| Formula | Space group | Case | Functional | Calculated lowest direct bandgap [eV] | experiment |
|---|---|---|---|---|---|
| LiF (lithium fluoride) | - | - | LDA | 9.753 | band gap = 13.6 eV (direct) |
| ordered In0.5Al0.5N | P3m1 | +1% biaxial strain in the (11-20) plane | PBE+D3(BJ) | 0.888 | In0.5Al0.5N (alloy, wurtzite, P63mc): optical gap = 2.56 eV (film, sputtered on sapphire, degenerate n-type 10^20-10^21 cm-3, Burstein-Moss shifted) |
| TiSiO4 (titanium orthosilicate) | Pmn21 | - | PBE | 1.641 | - |
| GeS2 (germanium(IV) sulfide) | Ibam | - | HSE06+D3(BJ) | 3.213 | - |
| fluorite MgF2 | Fm-3m | -3% uniaxial strain along [110] | GW (G0W0 from PBE) | 10.64 | unstrained MgF2 (P42/mnm): band gap = 12.2 eV |
| ordered Ga0.2Al0.8Sb | Imm2 | - | HSE06@PBE | 1.736 | Ga0.2Al0.8Sb (alloy, F-43m): band gap = 1.49 eV (300 K, cast ingot, p-type 8.6e17 to 2.8e18 cm-3, optical) |
| ordered Zr0.75Ti0.25O2 | P-4m2 | - | SCAN | 2.717 | - |
| ordered Mg2Ge0.5Si0.5O4 | P3m1 | - | HSE06 | 5.824 | - |
| t-zirconium oxide | - | +1.5% uniaxial strain along [001] | GW (G0W0 from PBE) | 5.713 | ZrO2 (tetragonal, P42/nmc): smallest direct gap = 5.87 eV (film, nanostructure, 5 nm layers in Al2O3 nanolaminate, Al2O3 absorption subtracted, optical transmission and reflection) |
| ordered Mg0.5Zn0.5Se | P3m1 | - | GW (G0W0 from PBE) | 2.894 | - |
| RbLuPI | R3m | at 4 GPa | PBEsol | 1.858 | - |
| ordered Mg0.5Zn0.5O | P4/mmm | -0.75% biaxial strain in the (100) plane | HSE06@PBE | 4.265 | Mg0.5Zn0.5O (alloy, P63mc): band gap = 4.5 eV (film) |